Simulation summary

1. BaAgO2 (barium silver oxide) (space group P4/mmm, no. 123): r²SCAN, for the best-conducting or the mean polarisation photon energy at which transitions between bands give an ε2 of 1 for the best-conducting or the mean polarisation 1.44 eV, energy of the lowest plasmon for the best-conducting or the mean polarisation 2.37 eV
2. α-PbO2-type O2Ti, gap: HSE06, wavelength: 589, thickness: 500: r²SCAN with independent particles and HSE06's gap, at long wavelengths long-wave refractive index by independent particles 2.41, long-wave birefringence by independent particles 0.167 [measured: O2Ti (phase not stated): refractive index 2.9 (at 488 nm, 298 K); O2Ti (rutile, P42/mnm): size of the birefringence 0.287 (at 589 nm)]
3. Aurivillius-phase Bi2O9SrTa2 (space group Cmc2_1, no. 36): HSE06 hybrid DFT (remark: without LO-TO splitting) highest zone-center phonon 930 cm-1
4. Ca4LaTe5 (space group I4/mmm): r2SCAN meta-GGA width of the clear window above the lowest plasmon 0.34 eV, width of the hyperbolic range of photon energy 0.36 eV, chroma C* 11, lightness L* 50, redness a* 1, yellowness b* -11
5. double perovskite Ba2NiO6W: HSE06 hybrid DFT calculated band gap 4.61 eV [measured: band gap 3.2 eV (powder, UV-visible diffuse reflectance)]
6. V7Ge (vanadium germanide) (space group Pm-3, no. 200): r²SCAN+rVV10 magnetic moment 0.00 μB/atom
7. MgSnN2 (space group Pna21): perturbation theory (r²SCAN) electronic permittivity, as AMSET was given it 5.5
8. FeMgO12P3Ti (space group R3c, no. 161): Boltzmann equation in r²SCAN+U (remark: without scattering by spins) ratio of the best direction's lattice thermal conductivity to the worst's at 300 K by the Boltzmann equation in r2SCAN+U 1.10, lattice thermal conductivity in its worst direction at 300 K by the Boltzmann equation in r2SCAN+U 3.14 W/(m K), mean lattice thermal conductivity in r2SCAN+U at 300 K 3.36 W/(m K)
9. ilmenite-type MgGeO3 (space group R-3): HSE06 hybrid DFT calculated least direct gap 6.08 eV [measured: MgGeO3 (Pbca): optical gap 5.68 eV (polycrystal, 295 K, diffuse reflectance)]
10. Ag2GaAlO4 (space group C2/m): r2SCAN meta-GGA density 6.80 g/cm³, energy above competing phases 7 meV/atom, cohesive energy 4.74 eV/atom
11. AgIn2SbTe2 (space group I-4m2, no. 119): HSE06 hybrid DFT lattice thermal conductivity along a at 300 K by the Boltzmann equation in HSE06 3.53 W/(m K), lattice thermal conductivity along b at 300 K by the Boltzmann equation in HSE06 3.53 W/(m K), lattice thermal conductivity along c at 300 K by the Boltzmann equation in HSE06 2.16 W/(m K), free path beyond which half of the heat is carried at 300 K by the Boltzmann equation in HSE06 75.9 nm, mean lattice thermal conductivity with one isotope of each element at 300 K by the Boltzmann equation in HSE06 3.08 W/(m K), share of the heat-carrying phonons' scattering that is by four-phonon collisions at 300 K by the Boltzmann equation in HSE06 24.4 %
12. Zr2InN (zirconium indium nitride) (space group P6_3/mmc, no. 194): isotropic Eliashberg theory in r²SCAN superconducting temperature by isotropic Eliashberg theory in r2SCAN 0.5 K
13. BiO5Sb (space group P2_12_12_1, no. 19): r2SCAN meta-GGA bulk modulus 69 GPa
14. Mg2AlCr3S8 (magnesium aluminum chromium sulfide) (space group R-3m, no. 166), temperature: 300: Boltzmann equation in PET-OMat, on a structure that the potential relaxed and DFT didn't (remark: without scattering by spins) lattice thermal conductivity along b at 300 K by the Boltzmann equation in a learned potential 13.50 W/(m K), lattice thermal conductivity along c at 300 K by the Boltzmann equation in a learned potential 13.56 W/(m K)
15. intermetallic La3Co2Sn7 (space group Cmmm, no. 65): r2SCAN meta-GGA shear modulus 40 GPa, Young's modulus 102 GPa
16. MgV2Mo2S8 (magnesium vanadium molybdenum sulfide) (space group Imm2, no. 44): r2SCAN meta-GGA formation energy -1.07 eV/atom
17. NbV2O7 (space group Pa-3): r²SCAN, from the optical spectrum plasma energy of the free electrons 1.77 eV
18. Ba3O5Si (space group I4/mcm, no. 140): r²SCAN+rVV10 magnetic moment 0.00 μB/atom
19. K2ZnH4 (potassium zinc hydride) (space group Pnma, no. 62): r2SCAN meta-GGA density 2.16 g/cm³, energy above competing phases -51 meV/atom, cohesive energy 2.11 eV/atom
20. double perovskite Ba2O6ReY: r²SCAN+DMFT at 600 K resistivity's change with a tenth of the assumed scattering rate 10 %, paramagnet's electronic thermal conductivity at 600 K by DMFT 0.5 W/(m K), paramagnet's power factor at 600 K by DMFT 0.2 μW/(cm K²)
21. HfTaB2 (hafnium tantalum boride) (space group Amm2, no. 38), (001) facet: r2SCAN meta-GGA surface energy 2.84 J/m2
22. intermetallic LaRhGa2 (space group Cmmm, no. 65): GGA-PBEsol shear modulus 31 GPa, Young's modulus 83 GPa
23. pyrochlore Lu2O7Sn2: Slack's formula on r²SCAN's elastic constants lattice thermal conductivity at 300 K by Slack's formula 9.8 W/(m K)
24. InSbSe3 (001) surface (space group Pnma, no. 62): r²SCAN+rVV10 ionization potential 5.76 eV
25. In2O6Te (space group P321, no. 150): HSE06 hybrid DFT volume 12.3 Å³/atom
26. CaMg2F6 (calcium magnesium fluoride) (space group P-31m, no. 162): r2SCAN meta-GGA volume 12.5 Å³/atom
27. tetragonal HfO3Sr: HSE06 hybrid DFT calculated band gap 5.72 eV [measured: HfO3Sr (cubic perovskite, Pm-3m): band gap 6.1 eV]
28. intermetallic LaHg2 (10-12) surface (space group P6/mmm, no. 191): r2SCAN meta-GGA (remark: perhaps lowered by a distortion) surface energy 0.79 J/m2
29. Ba3Ga4O9 (space group P-1), (100) surface: r2SCAN meta-GGA ionization potential 4.76 eV
30. Pt2Mo-type MoNi2 (001) surface, no spin: r²SCAN+rVV10 surface energy 3.22 J/m2
31. BaGa2Se4 (barium gallium selenide) (space group Cccm, no. 66): r²SCAN, harmonic lowest optical phonon at Γ (negative if imaginary) by r2SCAN 35 cm⁻¹, highest phonon at Γ without the LO shift by r2SCAN 289 cm⁻¹, lowest phonon among the waves that double the cell (negative if imaginary) by r2SCAN 23 cm⁻¹, most imaginary phonon (negative, or 0 if there is none) by r2SCAN 0 cm⁻¹, top of the phonon spectrum by r2SCAN 289 cm⁻¹, mean phonon frequency by r2SCAN 141 cm⁻¹
32. intermetallic K2AuBi (space group Cmcm, no. 63): r²SCAN+rVV10 calculated band gap 1.21 eV